1. V₃NiO₈ (vanadium nickel oxide) (#8): DFT (PBEsol) volume 11 Å3/atom
2. InSbS₃ (#156): DFT-LDA volume 22 Å3/atom
3. intermetallic CrAu₂ (#62), pressurized to 3 GPa: PET-OMat-S (machine-learned potential) volume 17 Å3/atom
4. zinc blende magnesium telluride: MACE-MPA-0 (machine-learned potential) volume 34 Å3/atom; vs experiment: MgTe (P63mc): volume 32.42 Å³/atom (diffraction)
5. Na₂TlCl₅ (sodium thallium chloride) (#107): HSE06 hybrid DFT (remark: doubtful: two programs disagree under PBEsol) volume 43 Å3/atom
6. intermetallic MgLaYAl (#215): DFT (PBEsol) volume 26 Å3/atom
7. ruthenium tetroxide (#15), (001) plane strained biaxially by -1%: r2SCAN+rVV10 volume 14 Å3/atom
8. lead sulfide (#38), (001) plane strained biaxially by +1%: PET-OMAD-S (machine-learned potential) (remark: doubtful: it relaxed to a cell whose proportions differ from the given one's by over 8%) volume 29 Å3/atom; vs experiment: unstrained PbS (Fm-3m): volume 25.98 Å³/atom (200 K, diffraction)
9. Ba2WO5 (Pnma), +1.5% biaxial strain in the (001) plane: PET-OMAD-S (machine-learned potential) volume 15 Å3/atom
10. intermetallic Sc₂FeCo₃ (#166), (0001) plane strained biaxially by -0.8%: r2SCAN meta-GGA (remark: doubtful) volume 14 Å3/atom
11. SrCu6F8 (R-3): r2SCAN meta-GGA volume 12 Å3/atom
12. chalcopyrite silver indium telluride, (100) plane strained biaxially by -0.5%: HSE06 hybrid DFT volume 34 Å3/atom; vs experiment: unstrained AgInTe2 (I-42d): volume 33.02 Å³/atom (diffraction)
13. Pb4Sn3Te7 (R3m), -3.6% biaxial strain in the (0001) plane: DFT (PBEsol) volume 31 Å3/atom
14. intermetallic MgScAl₆ (#123), (001) plane strained biaxially by -0.5%: MS-B86bl volume 18 Å3/atom
15. K2Li2TiSe4 (C222): DFT (PBEsol) volume 26 Å3/atom
16. GeSb2Te4 (I-4m2): DFT (PBEsol) volume 31 Å3/atom
17. C₈H₉NTe (#2): r2SCAN+D3(BJ) volume 11 Å3/atom
18. Ca3SiO (Pnma): HSE06 hybrid DFT volume 21 Å3/atom; vs experiment: volume 20.98 Å³/atom (diffraction)
19. CdHg₃Zn₄Se₈ (cadmium mercury zinc selenide) (#156), (10-10) plane strained biaxially by +0.8%: HSE06 hybrid DFT volume 26 Å3/atom
20. Cu₃SbTe₄ (#121), (001) plane strained biaxially by +2%: PET-OMat-S (machine-learned potential) volume 29 Å3/atom
21. intermetallic Pd₂CuGa (#123), (001) plane strained biaxially by -0.8%: HISS volume 14 Å3/atom
22. BaPbAl₄Se₄Te₄ (#21): r2SCAN meta-GGA volume 32 Å3/atom
23. Ag₂CdSnSe₂Te₂ (#39): DFT (PBEsol) volume 30 Å3/atom
24. CuSiO3 (R3c): DFT (PBEsol) volume 8 Å3/atom; vs experiment: CuSiO3 (R-3): volume 15.50 Å³/atom (diffraction)